1. trigonal NbAlN₂ (P3̄m1), +2.4% biaxial strain in the (0001) plane, other dimensions held: PBE (remark: without LO-TO splitting) highest phonon wavenumber at q = 0 (without LO–TO splitting) 644 cm-1
2. trigonal InGaPSb (P3m1), -2.4% biaxial strain in the (0001) plane: PBE (remark: without LO-TO splitting) highest phonon wavenumber at q = 0 (without LO–TO splitting) 320 cm-1
3. orthorhombic ZrGeO₄ (zirconium germanate) (Cmmm): rigid-ion Morse (force field) (remark: without LO-TO splitting) highest phonon wavenumber at q = 0 (without LO–TO splitting) 956 cm-1; vs measured: ZrGeO4 (I41/a): highest zone-centre phonon 802 cm⁻¹ (powder, Raman spectroscopy)
4. zinc-blende ZnTe, -4.5% uniaxial strain along [110]: PBE (remark: without LO-TO splitting) highest phonon wavenumber at q = 0 (without LO–TO splitting) 176 cm-1; vs measured: unstrained ZnTe (zinc blende, F-43m): highest zone-centre phonon 177 cm⁻¹ (single crystal, 300 K, off-resonance Raman)
5. rhombohedral HfTa₂MoC₄ (R3m): PET-MAD-S 1.6 (machine-learned potential) (remark: without LO-TO splitting) highest phonon wavenumber at q = 0 (without LO–TO splitting) 650 cm-1
6. trigonal Ca₃O₂Se (P3̄m1): PBEsol (remark: without LO-TO splitting) highest phonon wavenumber at q = 0 (without LO–TO splitting) 440 cm-1
7. CdHgTe2 (P3m1): PET-OMAD-S (machine-learned potential) (remark: without LO-TO splitting) highest phonon wavenumber at q = 0 (without LO–TO splitting) 143 cm-1
8. HgMg7Te8 (Pm): SevenNet-0 (machine-learned potential) (remark: without LO-TO splitting) highest phonon wavenumber at q = 0 (without LO–TO splitting) 259 cm-1
9. tetragonal NbW₂Ta (P4mm): PET-OMat-S (machine-learned potential) (remark: without LO-TO splitting) highest phonon wavenumber at q = 0 (without LO–TO splitting) 230 cm-1
10. cubic Ba₂ZnMoO₆ (Fm3̄m): PBE (remark: without LO-TO splitting) highest phonon wavenumber at q = 0 (without LO–TO splitting) 737 cm-1; vs measured: highest zone-centre phonon 785 cm⁻¹ (powder, Raman)
11. trigonal InAl₂Bi₃ (P3m1): PET-OMat-S (machine-learned potential) (remark: without LO-TO splitting) highest phonon wavenumber at q = 0 (without LO–TO splitting) 272 cm-1
12. trigonal Sc₂GaN₃ (P3̄m1), -2.4% uniaxial strain along [11-20]: PBEsol (remark: without LO-TO splitting) highest phonon wavenumber at q = 0 (without LO–TO splitting) 661 cm-1
13. ZnO (P42/mnm), at 1.5 GPa: PBEsol (remark: without LO-TO splitting) highest phonon wavenumber at q = 0 (without LO–TO splitting) 579 cm-1; vs measured: ZnO (P63mc) at ambient pressure: highest zone-centre phonon 551.7 cm⁻¹ (single crystal, 10 K, inelastic neutron scattering)
14. tetragonal PbSnF₂Cl₂ (P4mm): LDA (remark: without LO-TO splitting) highest phonon wavenumber at q = 0 (without LO–TO splitting) 296 cm-1
15. trigonal CaZn₂P₂ (P3̄m1): PBEsol (remark: without LO-TO splitting) highest phonon wavenumber at q = 0 (without LO–TO splitting) 298 cm-1
16. MgZn3S4 (P3m1), +0.75% biaxial strain in the (0001) plane: PET-OMat-S (machine-learned potential) (remark: without LO-TO splitting) highest phonon wavenumber at q = 0 (without LO–TO splitting) 376 cm-1